Calculated properties

Within PBE0, EuLiPSe4 (space group Ama2) (structure relaxed with r2SCAN+rVV10) is found to have a calculated smallest valence-to-conduction band separation at the same k-point of 2.10 eV. Experiment gives it an optical gap of 2.0 eV (at an unstated temperature). CuSr2O2Br2 (space group I4/mmm) was studied in r2SCAN0, where its lattice parameter a equals 3.967 Å and its lattice constant c equals 17.902 Å. In experiments on CuSr2O2Br2 (I4/mmm), a = 3.991, c = 17.136 Å (diffraction). zincblende BN was studied in HSE06+D3, where its ε(0) equals 6.6. Measurements on BN (F-43m) find a static permittivity of 7.1 (cubic, 300 K, IR reflectivity). Within HSEsol, CsPbI2Br (space group Pnma) is found to have a calculated Eg of 2.25 eV. Within PBE+D3, marcasite-type OsSb2 is found to have a lattice parameter a of 5.964 Å, a lattice parameter b of 6.704 Å and a lattice constant c of 3.206 Å. Measurements on it find a = 5.938, b = 6.696, c = 3.204 Å (298 K, diffraction, on the paper's own axes). orthorhombic SnSe (space group Pnma) was studied in r²SCAN, where its lattice parameter a equals 11.655 Å, its lattice parameter b equals 4.120 Å and its lattice constant c equals 4.704 Å. Experimentally, it has a = 11.5, b = 4.15, c = 4.44 Å (orthorhombic GeS-type layered (gamma phase), ceramic, 300 K, Pnma setting, powder XRD, on the paper's own axes). MnI2 (space group P-3m1) was studied in RPBE, where its V/N equals 45.0 Å³/atom. chalcopyrite ZnGeAs2 was studied in B3LYP, where its lattice parameter a equals 5.783 Å and its lattice constant c equals 11.405 Å. As measured, it has a = 5.67 Å (chalcopyrite, X-ray diffraction).